Computed values

Experimentally, Mg2Si (Fm-3m) has a = 6.338 Å. Mg2Si (space group Fm-3m) was studied in BLYP, where its lattice parameter along the a axis equals 6.412 Å.
Experiment gives V3Sn (Pm-3n) a = 4.958 Å (diffraction). A15 V3Sn was studied in vdW-DF3-opt2, where its lattice parameter along the a axis equals 4.922 Å.
Experimentally, ZrRh3 (Pm-3m) has a = 3.921 Å (Cu3Au type). Within GGA-PBEsol, L12 ZrRh3 is found to have a lattice parameter along the a axis of 3.904 Å.
When LaBr3 (P63/m) is measured, a = 7.97, c = 4.51 Å (Y(OH)3 type). Within BLYP, hexagonal LaBr3 (space group P63/m) is found to have a lattice parameter along the a axis of 8.504 Å and a cell parameter along the c axis of 4.496 Å.
Experiment gives BaZrS3 (Pnma) a = 7.061, b = 9.977, c = 7.014 Å (powder XRD, on the paper's own axes). perovskite BaZrS3 was studied in PBE+D3, where its lattice parameter along the a axis equals 7.082 Å, its b equals 9.945 Å and its cell parameter along the c axis equals 6.956 Å.
In experiments on Zr3N4 (I-43d), a = 6.74 Å (powder). c-Zr3N4 (space group I-43d) was studied in r²SCAN, where its lattice parameter along the a axis equals 6.776 Å.
As measured, Ba3InS4Cl (I4/mcm) has a = 8.361, c = 14.381 Å (296 K, diffraction). Within r2SCANh, tetragonal Ba3InS4Cl (space group I4/mcm) is found to have a lattice parameter along the a axis of 8.402 Å and a cell parameter along the c axis of 14.472 Å.
As measured, CdSe (P63mc) has a = 4.3 Å (hexagonal, point group 6mm, single crystal). Within GGA-PBEsol, wurtzite CdSe is found to have a lattice parameter along the a axis of 4.303 Å and a cell parameter along the c axis of 7.021 Å.
When FeTe (P4/nmm) is measured, a = 3.821, c = 6.285 Å (300 K, powder XRD). Within rVV10, tetragonal FeTe is found to have a lattice parameter along the a axis of 3.775 Å and a cell parameter along the c axis of 6.534 Å.
As measured, Bi2Ge3O9 (P63/m) has a = 7.006, c = 9.786 Å (diffraction). Bi2Ge3O9 (space group P63/m) was studied in BEEF-vdW, where its lattice parameter along the a axis equals 7.156 Å and its cell parameter along the c axis equals 10.203 Å.
Measurements on InF3 (R-3c) find a = 5.41, c = 14.377 Å (diffraction). Within B3LYP, rhombohedral InF3 (space group R-3c) is found to have a lattice parameter along the a axis of 5.687 Å and a cell parameter along the c axis of 14.490 Å.
In experiments on ScAl2 (Fd-3m), a = 7.579 Å (MgCu2 type). C15 ScAl2 (space group Fd-3m) was studied in DFT-LDA, where its lattice parameter along the a axis equals 7.452 Å.
As measured, CuInO2 (R-3m) has a = 3.292, c = 17.388 Å (diffraction). delafossite CuInO2 was studied in DFT-LDA, where its lattice parameter along the a axis equals 3.272 Å and its cell parameter along the c axis equals 17.075 Å.
Measurements on NiB (Cmcm) find a = 2.93 Å (oC8, on the paper's own axes). Within GGA-PBE, orthorhombic NiB (space group Cmcm) is found to have a lattice parameter along the a axis of 2.950 Å, a b of 7.366 Å and a cell parameter along the c axis of 2.983 Å.
Measurements on CaMgSiO4 (Pnma) find a = 11.11, b = 6.389, c = 4.828 Å (diffraction, on the paper's own axes). monticellite (CaMgSiO4) (space group Pnma) was studied in rev-vdW-DF2, where its lattice parameter along the a axis equals 11.100 Å, its b equals 6.381 Å and its cell parameter along the c axis equals 4.843 Å.
In experiments on CaC2 (I4/mmm), a = 3.87, c = 6.37 Å (C11, CaC2 type, form stable below 480 C). Within GGA-PBEsol, CaC2 (space group I4/mmm) is found to have a lattice parameter along the a axis of 3.820 Å and a cell parameter along the c axis of 6.338 Å.